Computed values

Formula, Space group, Method, Mean atomic volume [A^3/atom], lab value
SrPt₂As₂, "P2₁/c, no. 14", r2SCAN+rVV10, 19.7, -
CaCu₂V₂O₈, "P1̄, no. 2", r2SCAN+U, 12.9, -
Pr₅Bi₄Te, "R3̄m, no. 166", rev-vdW-DF2, 34.1, -
Ca2AgO3, C2/m, DFT-r2SCAN, 13.5, -
Pt₃GaB, "R32, no. 155", DFT-r2SCAN, 14.7, -
ScNi₄Zn₈, "I4/mmm, no. 139", DFT-r2SCAN, 13.3, -
Cr2B3, Cmcm, DFT (LDA), 7.5, volume = 8.10 Å³/atom (diffraction)
potassium thioarsenite, "P2₁3, no. 198", DFT-HSE06, 30.3, -
Hg₅TeSe₄, "P3m1, no. 156", r2SCAN+rVV10, 30.1, -
V8InC4, C2/m, DFT-r2SCAN, 11.5, -
Ag₄TeSe₅, "I4/m, no. 87", r2SCAN+rVV10, 21.5, -
YInO3, P63cm, r2SCANh, 13.9, volume = 13.86 Å³/atom (diffraction)
Bi₄AsSe₇, "P3̄m1, no. 164", rev-vdW-DF2, 27.9, -
dysprosium tantalate, "P1̄, no. 2", DFT-r2SCAN, 12.4, DyTaO4 (P2/c): volume = 12.36 Å³/atom (diffraction)
thallium gallium diselenide, "I4/mcm, no. 140", r2SCAN+rVV10, 25.8, volume = 26.01 Å³/atom (diffraction)
AuIn3O6, C2/m, r2SCAN+rVV10, 14.1, -